Calculated properties

[PBE] zinc-blende Si0.5Ge0.5, (110) surface, 5.9 Å layer with hydrogen surface passivation: CBM depth below vacuum = 3.05 eV
[PBEsol] CdAs [Pbca], (001) surface, 8.0 Å film: γ_surf = 0.44 J/m^2
[MACE-MPA-0+D3(BJ) (machine-learned potential)] monoclinic ordered Ga0.75Al0.25N [#8], (010) surface, 7.9 Å thick film: γ_surf = 2.12 J/m^2
[r2SCAN] orthorhombic tantalum molybdenum carbide (TaMoC2) [#44]: mean density of states in a window of roughly ±0.2 eV centred on E_F = 0.569 states/eV per atom, average v_F = 3.405 10⁵ m/s
[PBEsol] rhombohedral Ir-Al compound IrAl3 [#166], (11-20) surface, 8.6 Å thick film: workfunction = 4.32 eV
[LDA] orthorhombic rhodium cadmium germanide (Rh2CdGe3) [#42]: ΔH_f = -0.27 eV/atom
[PBEsol] In3SbBi2 [Pmm2], neutral In vacancy (site 3 of 4), 24-atom cell, from the pure elements: formation energy E_f = 0.87 eV
[r2SCAN] PdNi3Si4 [P21/m]: mean density of states in a window of roughly ±0.4 eV centred on E_F = 0.289 states/eV per atom
[r2SCAN] orthorhombic yttrium scandium nitride (YSc2N3) [#63], oxygen atom occupying a nitrogen lattice site (next to 5 Sc and 1 Y), 1 out of 12 (remark: doubtful): energy of substitution = -3.05 eV
[r2SCAN+D4] CdCl2 [R-3m]: ΔH_f = -1.39 eV/atom; vs measured: formation enthalpy -391 kJ/mol (298 K, thermochemical tables)
[r2SCAN] trigonal Si2CGe [#156], neutral germanium vacancy, 36-atom cell, chemical potentials of the pure elements (remark: doubtful: it includes the strain energy of another functional's geometry): formation energy E_f = -1.73 eV
[PBE] rock-salt lanthanum monosulfide: lattice parameter a = 5.878 Å, density = 5.592 g/cm³, average nearest-neighbour interatomic distance = 2.939 Å, mean bond length at the S site for 6-fold coordination = 2.939 Å; vs measured: a = 5.854 Å, density 5660 kg/m³
[PET-OMAD-S (machine-learned potential)] trigonal tantalum niobium carbide (TaNbC) [#156] (remark: without LO-TO splitting): highest-frequency Γ mode without LO–TO splitting = 648 cm^-1
[SCAN] hexagonal boron nitride [#187], 2D form, 3 layers thick: ionization potential = 6.02 eV
[PBE+D3(BJ)] monoclinic WMoS2Se2 [#6], 2D form, 1L: directionally averaged hole effective mass (harmonic mean) = 0.528 m_e
[PBEsol] monoclinic scandium indium yttrium nitride (ScIn5Y2N8) [#6] (remark: doubtful): directionally averaged hole effective mass (harmonic mean) = 0.579 m_e
[LDA] BiSbSe3 [R3m]: V/N = 26.1 Å³ per atom
[HSE06+D3(BJ)] chalcopyrite copper gallium diselenide [#122], (110) surface, 5.9 Å thick film: calculated VBM–CBM gap = 1.46 eV; vs measured: bulk CuGaSe2 (chalcopyrite, I-42d): band gap 1.7 eV
[PBEsol] rhombohedral Nb2CN [#166], (11-20) surface, 6.3 Å thick film: average nearest-neighbour interatomic distance = 2.091 Å, vertical distance between the film's topmost and bottommost nuclei = 4.737 Å, smallest interatomic separation = 2.042 Å
[r2SCAN+rVV10] tetragonal antimony oxybromide [#129], 2D form, 2 layers thick: CBM depth below vacuum = 5.04 eV
[SevenNet-0 (machine-learned potential)] wurtzite AlP [P63mc], (11-20) surface, 7.7 Å film: γ_surf = 0.78 J/m^2
[PBE+D3(BJ)] monoclinic indium gallium arsenide (In5GaAs6) [#6], selenium atom occupying an arsenic lattice site (site 4 of 6), 8.33% Se substitution: calculated ε(lowest unoccupied) − ε(highest occupied) = 0.000 eV
[r2SCAN+SOC] cubic ordered Cd0.25Zn0.75Se [#215], gallium atom occupying a cadmium lattice site, 1 out of 4 (remark: doubtful: it includes the strain energy of another functional's geometry): energy of substitution = 1.38 eV
[r2SCAN] alpha-quartz-type beryllium fluoride, (0001) surface, 7.0 Å thick film: CBM depth below vacuum = 2.15 eV